Computed values

[MACE-MPA-0 (machine-learned potential)] Ba2NbSnO6 (P4/mmm), +1.5% biaxial strain in the (001) plane: volume = 15.1 Å³/atom
[PBE+U] rhombohedral lanthanum iron oxide (#167): largest spin moment on one atom = 4.210 μB; vs observed: LaFeO3 (orthorhombic perovskite, Pnma): ordered moment 4.6 μB (for Fe)